PBEsol+SOC gives RuCu3Al (space group I4mm) a computed band gap of 0.00 eV.

HSE gives monoclinic Ga2S3 (space group Cc) a computed band gap of 3.00 eV. In experiments on it, the band gap is 3.2 eV.

AM05 predicts that Cd5Pb2Se7 (space group R3m, No. 160) has a computed band gap of 0.82 eV.

optB88-vdW predicts that Ti3PtO (space group Pm-3m) has a computed band gap of 0.00 eV.

HSE predicts that CuZn (space group Pmmn, No. 59) (remark: doubtful: it relaxed to a cell whose proportions differ from the given one's by over 8%) has a computed band gap of 0.00 eV. When CuZn (Pm-3m) is measured, the band gap is 0 eV (metallic, no gap).

GGA-PBEsol gives Ti8Rh (space group I4/mmm) (at 12 GPa) a computed band gap of 0.00 eV.

evGW@r2SCAN predicts that cotunnite (PbCl2) (space group Pnma) has a computed band gap of 5.80 eV. Experiment gives it a band gap of 4.86 eV (probably a direct gap, at an unstated temperature, from optical spectra, on microcrystals embedded in NaCl).

HSE gives CdBi2 (space group P-3m1, No. 164) a computed band gap of 0.00 eV.

BEEF-vdW predicts that Ba3Ga4Ge2 (space group C2/m, No. 12) (+1.5% biaxial strain in the (001) plane) has a computed band gap of 0.00 eV.

HSE gives CaAgTeF (space group P4/nmm, No. 129) (-1% uniaxial strain along [001]) a computed band gap of 2.18 eV.

HSE predicts that silver antimony telluride (space group Cmmm, No. 65) (on the lattice of AuSbTe2) has a computed band gap of 0.00 eV. As measured, unstrained AgSbTe2 (alloy, Fm-3m) has a band gap of 0.3 eV (optical reflectance).

mBJ predicts that Ga2O3 (space group Pnma) (on the lattice of Sc2O3) has a computed band gap of 3.10 eV. When unstrained Ga2O3 (C2/m) is measured, the band gap is 4.9 eV (bulk).

r²SCAN gives Ba2MnNiAs2N (space group P1, No. 1) (spins parallel) a computed band gap of 0.00 eV.

GGA-PBEsol gives Cu2Bi (space group P6_3/mmc, No. 194) a computed band gap of 0.00 eV.

PBEsol+D3 predicts that MgGeTeO6 (space group P312, No. 149) has a computed band gap of 2.46 eV.

r2SCAN+SOC predicts that ZrPo (space group P6_3/mmc, No. 194) has a computed band gap of 0.00 eV.

HSE gives C14 Laves phase TiCr2 (at 3 GPa) a computed band gap of 0.00 eV.

r2SCAN+rVV10 predicts that BaRhO6I (space group P312, No. 149) (at 5 GPa) has a computed band gap of 2.21 eV.

HSE gives Hf4NbS8Te2 (space group P3m1) a computed band gap of 0.00 eV.

HSE predicts that Hg2Zn4SeTe5 (space group P3m1, No. 156) has a computed band gap of 0.58 eV.

GGA-PBEsol gives TlSe-type InGaSe2 (space group I4/mcm, No. 140) (+0.8% uniaxial strain along [110]) a computed band gap of 0.00 eV.

SCC-DFTB+LJ (tight binding) predicts that C10H18 (space group P2_1/c, No. 14) (at 1 GPa) has a computed band gap of 11.87 eV.

HSE06+D3 predicts that P2TeSe8 (space group C2/m, No. 12) (on the lattice of P2TeS8) has a computed band gap of 0.78 eV.

rev-vdW-DF2 gives C14H8AgP6O2 (space group P-1, No. 2) (at 3 GPa) a computed band gap of 0.00 eV.

r²SCAN gives AuIF6 (space group Fm-3m, No. 225) a computed band gap of 0.68 eV.

DFT-LDA gives ScAuAl (space group P-62m, No. 189) (on the lattice of ScAuIn) a computed band gap of 0.00 eV.

TPSSh predicts that Bi2SbGaS6 (space group R3m, No. 160) (at 6 GPa) has a computed band gap of 0.46 eV.

HISS+SOC gives Sn6AlGa2N3 (space group C2/m, No. 12) a computed band gap of 0.00 eV.

BLYP gives PbTaNO2 (space group Imma, No. 74) (on the lattice of BaTaNO2) a computed band gap of 0.80 eV.

HSE03 gives Co3Ni2 (space group P4/mmm, No. 123) a computed band gap of 0.00 eV.

HSE predicts that La3Sn4Ge2 (space group C2/m, No. 12) has a computed band gap of 0.00 eV.

HSE gives Zr4In2AlGa (space group Cmmm, No. 65) (-1% biaxial strain in the (001) plane) a computed band gap of 0.00 eV.